HfWO5 (Pmn21); HSE06@PBE; calculated smallest direct gap: 2.504 eV
trigonal tellurium (P3121, #152), (0001) biaxial strain, ε = +1.5%; PBEsol+D3; energy relative to the unstrained cell: 2.230 meV/atom; mean in-plane stress, positive in tension: 0.757 GPa
C15 TaV2 (Fd-3m, #227), uniaxial strain ε = +1.5% along [001]; DFT (PBE); volume: 15.2 Å³/atom; vs experimental value: unstrained TaV2 (Fd-3m): volume 15.29 Å³/atom (diffraction)
PbSnSTe (Pmm2), -3% biaxial strain in the (001) plane; MACE-MPA-0 (machine-learned potential); energy relative to the unstrained cell: 11.70 meV/atom; mean in-plane stress, positive in tension: -1.933 GPa
Ag3Ni3Sn2 (P-4m2, #115); DFT (PBE); density of states within about 0.2 eV of the Fermi level: 0.536 states/eV per atom
CoMnNi6 (P4/mmm, #123), uniaxial strain ε = -2% along [001]; MEAM (force field); volume: 11.1 Å³/atom
MgCd (P3m1), +1.5% biaxial strain in the (0001) plane; PBE+SOC (remark: doubtful: the k-mesh, or the interpolation on it, may be too coarse); density of states within about 0.2 eV of the Fermi level: 0.409 states/eV per atom
Ir2PtSi4Ti (Pm, #6), uniaxial strain ε = -2% along [010]; DFT (r2SCAN); calculated band gap: 0.00 eV
Hf2TaTiO8 (Pmm2); SevenNet-l3i5 (machine-learned potential); volume: 11.0 Å³/atom
Al2PAs (P-4m2); DFT (PBEsol); lowest optical phonon at the zone centre (negative if imaginary): 83.79 cm⁻¹; mean electronic relative permittivity: 8.915
Si4C3Ge (Amm2), -2% uniaxial strain along [001]; DFT (PBEsol); density of states within about 0.2 eV of the Fermi level: 0.104 states/eV per atom; energy relative to the unstrained cell: 3.133 meV/atom; uniaxial stress, positive in tension: -3.627 GPa
CMoN2Ti2 (P-3m1, #164), uniaxial strain ε = +2.4% along [1-100]; DFT (r2SCAN); density of states within about 0.4 eV of the Fermi level: 0.396 states/eV per atom; energy relative to the unstrained cell: 7.119 meV/atom; uniaxial stress, positive in tension: 9.804 GPa
TlAlH4 (I4/mcm), +3% biaxial strain in the (001) plane; CHGNet 0.3.0 (machine-learned potential); energy relative to the unstrained cell: 2.507 meV/atom; mean in-plane stress, positive in tension: 1.056 GPa
ZrNI (R-3m); PBE+D3(BJ); calculated smallest direct gap: 1.784 eV
BGaNSb (P3m1, #156); DFT (LDA); volume: 15.8 Å³/atom
CaHfO6SrZr (F-43m, #216); DFT (PBEsol); energy of formation: -3.35 eV/atom
GeHfNbO8Si (I-4m2, #119); MACE-MPA-0 (machine-learned potential); bulk modulus: 205 GPa
Ba2O6ScTa (Pmm2, #25), (010) biaxial strain, ε = -3%; DFT (PBEsol); longest distance from O to its first shell of neighbours: 2.247 Å; strain normal to the (010) plane: 1.988 %
Al2Be2InNi (Pm, #6), pressurized to 12 GPa; DFT (PBE) (remark: doubtful: the cells may differ in a second way, such as a distortion that only some of them made, so their differences needn't come from the stated change); lattice constant a: 5.484 Å; lattice constant b: 5.368 Å; lattice constant c: 5.985 Å; mean distance to the nearest neighbour: 2.230 Å; mean distance from the In site to its 12 nearest neighbours: 2.779 Å
bismuth antimonate (P21/c, #14), (001) biaxial strain, ε = -4.5%; DFT (PBEsol); mean in-plane stress, positive in tension: -3.096 GPa
Hf2Ta3N5 (R-3m); DFT (PBEsol); density of states within about 0.2 eV of the Fermi level: 0.399 states/eV per atom
C4NbTi7 (R3m, #160), (10-10) biaxial strain, ε = +2.4%; DFT (PBE); lattice constant c: 15.31 Å; density: 4.730 g/cm³; mean distance to the nearest neighbour: 2.109 Å; shortest distance from Ti to its first shell of neighbours: 2.082 Å; longest distance from Ti to its first shell of neighbours: 2.147 Å; strain normal to the (10-10) plane: -1.659 %
zinc-blende AlP (F-43m); PW91; hole mass (harmonic mean over directions): 0.339 m_e
Cu2P2Zr (P-3m1, #164), uniaxial strain ε = +2.4% along [0001]; DFT (PBE); density of states within about 0.2 eV of the Fermi level: 0.156 states/eV per atom